| formula | symmetry | system | theory | remark | result | measured |
|---|---|---|---|---|---|---|
| BeO | P42/mnm, no. 136 | - | AFQMC on cohesion (against r²SCAN) | - | auxiliary-field quantum Monte Carlo correction to the cohesive energy -0.10 eV/atom | - |
| F8IrRu | C2, no. 5 | - | r²SCAN+rVV10 | - | heat of formation -1.76 eV/atom | - |
| Fe2Sc | Imma, no. 74 | - | DFT-r2SCAN | - | volume per atom 15.6 Å³/atom | Fe2Sc (Fd-3m): volume = 14.53 Å³/atom (diffraction) |
| B2Rh2Sr | Fddd, no. 70 | - | DFT-PBE | - | volume per atom 15.3 Å³/atom | volume = 15.02 Å³/atom (diffraction) |
| F6NiRu | R-3, no. 148 | - | r²SCAN+U | - | mass density 4.70 g/cm^3; E_compound − E_competing phases -33 meV/atom | - |
| AlOsPdSc | F-43m, no. 216 | - | DFT-r2SCAN | - | volume per atom 15.3 Å³/atom | - |
| ClNd3O4 | Pmma, no. 51 | - | DFT-r2SCAN | 4f moments left out | net magnetization 0.00 μB/atom | - |
| NaSbSe2 | C2/c | - | r²SCAN+rVV10 | - | mass density 4.76 g/cm^3; atomization energy per atom 3.08 eV/atom | NaSbSe2 (β, NaCl type, high-temperature modification, Fm-3m): density = 4.73 g/cm³ (X-ray density) |
| AgRuCl6 | R-3 | - | DFT-r2SCAN | - | highest magnetic moment on any atom 1.64 μB; magnetization 0.00 T; energy by which FM order is favored over the best competing order -14 meV per magnetic atom | - |
| CoPt3O6 | Cmmm | - | r²SCAN+U | - | volume per atom 11.2 Å³/atom | - |
| Ge5Hf11O32 | P-4, no. 81 | - | DFT-HSE06 | - | heat of formation -3.02 eV/atom | - |
| GaPO4 | P21/c | - | DFT-PBE | - | volume per atom 8.8 Å³/atom | GaPO4 (P3121): volume = 12.74 Å³/atom (293 K, diffraction) |
| Li3NbO4 | Pnma, no. 62 | - | DFT-HSE06 | - | heat of formation -2.50 eV/atom | - |
| C15 Cr2Ti | - | ion: Cr, by: vacancy | the learned potential PET-MAD (on structures that it relaxed and DFT didn't) | - | Cr vacancy migration barrier from a machine-learned potential 0.51 eV; Cr vacancy migration barrier for 3D diffusion (machine-learning potential) 0.51 eV | - |
| Ni2SiTi3 | Fd-3m, no. 227 | - | DFT-r2SCAN | - | volume per atom 13.7 Å³/atom | - |
| LuAgOSe | P4/nmm | - | r²SCAN+D4 | - | mass density 8.98 g/cm^3; E_compound − E_competing phases 60 meV/atom | - |
| BaAs2 | C2/c | - | DFT-HSE06 | - | theoretical energy band gap 0.74 eV | - |
| Br4Li2Mn | Cmmm, no. 65 | - | r²SCAN+U+rVV10 | - | highest magnetic moment on any atom 4.56 μB; magnetization 0.00 T; energy by which FM order is favored over the best competing order -1 meV per magnetic atom | - |
| HfNiIr2 | Fm-3m | - | DFT-r2SCAN | - | heat of formation -0.46 eV/atom | - |
| ordered CaMg0.5Cd1.5 | P63/mmc, no. 194 | - | DFT-r2SCAN | - | theoretical energy band gap 0.00 eV | - |
| RbF·2H2O | P4mm, no. 99 | - | r²SCAN+rVV10 | - | net magnetization 0.00 μB/atom | - |
| trirutile F6FeLiMg | P42nm, no. 102 | element: Li | PBE+U | - | average Li binding energy 6.20 eV/atom; average potential vs. Li metal for complete Li removal 6.20 V; relative volume increase over the lattice with all lithium extracted -2.1 % | - |
| BaBeSi2Te6 | P1, no. 1 | - | DFT-r2SCAN | - | mass density 4.95 g/cm^3; E_compound − E_competing phases 22 meV/atom; atomization energy per atom 3.45 eV/atom | - |
| F2LiO2Os | Pnc2, no. 30 | - | a test of r²SCAN's magnetic order (no splitting calculated) | - | average altermagnetic splitting ⟨ΔE⟩ from HSE06 0.000 eV | - |
| MnRh | Pnma, no. 62 | - | DFT-r2SCAN | - | mass density 9.43 g/cm^3; E_compound − E_competing phases 95 meV/atom; atomization energy per atom 4.66 eV/atom; total DOS at the Fermi energy 1.09 per eV per atom | - |
| CsCl-type MnNi | - | - | DFT-r2SCAN | - | compression modulus 151 GPa | - |
| B4NpV | Cmmm, no. 65 | - | DFT-r2SCAN | - | heat of formation -0.69 eV/atom | - |
| Na2O2 | P-62m, no. 189 | - | DFT-r2SCAN | - | heat of formation -1.20 eV/atom | formation enthalpy = -123 kcal/mol (298 K) |
| CaNi4P2 | P42/mnm | - | r²SCAN+rVV10 | - | heat of formation -0.73 eV/atom | - |
| B2 AlSc | Pm-3m, no. 221 | - | DFT-r2SCAN | - | compression modulus 82 GPa | - |
| Ga2MgSe4 | I-4, no. 82 | - | rev-vdW-DF2 | - | volume per atom 25.5 Å³/atom | - |
| ReSi4Ti5 | P4/m, no. 83 | - | DFT-r2SCAN | - | modulus of rigidity 121 GPa; modulus of elasticity 296 GPa | - |